DFT results

1. trigonal LaZrNbO6 (lanthanum zirconium niobium oxide) in P-31c: DD-PBE0 calculated band gap 6.03 eV
2. orthorhombic zinc diphosphide (ZnP2) in Pna2_1: PBEsol volume 19.4 Å³/atom; vs experiment: ZnP2 (P41212): volume 19.99 Å³/atom (diffraction)
3. Co3PtCu4 in P2/m, +0.8% biaxial strain in the (001) plane: EAM (force field) volume 11.7 Å³/atom
4. orthorhombic intermetallic ZrCuAl in Imma: PBEsol density of states within about 0.2 eV of the Fermi level 0.935 states/eV per atom, spin polarisation near the Fermi level -3.99 %, largest spin moment on one atom 0.394 μB
5. Hf2PtSe6 in R-3: PBEsol0 calculated band gap 1.95 eV
6. TiZnPb2 in P4/mmm: HSE03 calculated band gap 0.00 eV
7. tetragonal intermetallic FeIr2Zn in P4/mmm, ε_biax = +1% in the (001) plane: TPSS density of states within about 0.4 eV of the Fermi level 0.795 states/eV per atom, largest spin moment on one atom 2.436 μB
8. orthorhombic intermetallic Ti2W10Al3Cu in Fmm2, ε_biax = +1.5% in the (001) plane: CHGNet 0.3.0 (machine-learned potential) volume 16.0 Å³/atom
9. scheelite-type rubidium perrhenate, +3% (100) biaxial strain, out-of-plane dimension fixed: r2SCAN mean distance to the nearest neighbour 1.940 Å, shortest distance from Rb to its first shell of neighbours 2.980 Å, longest distance from Rb to its first shell of neighbours 3.074 Å
10. Ag3Cu4 in I4/mmm, -1% biaxial strain in the (001) plane: r2SCAN lattice constant a 2.852 Å, lattice constant c 24.06 Å, density 9.809 g/cm³, mean distance to the nearest neighbour 2.586 Å, shortest distance from Ag to its first shell of neighbours 2.692 Å, longest distance from Ag to its first shell of neighbours 3.204 Å
11. orthorhombic NaBCl4 in Cmcm: PET-MAD-S 1.6 (machine-learned potential) volume 23.9 Å³/atom
12. Al2CS in I-42d: MS2 formation energy -0.68 eV/atom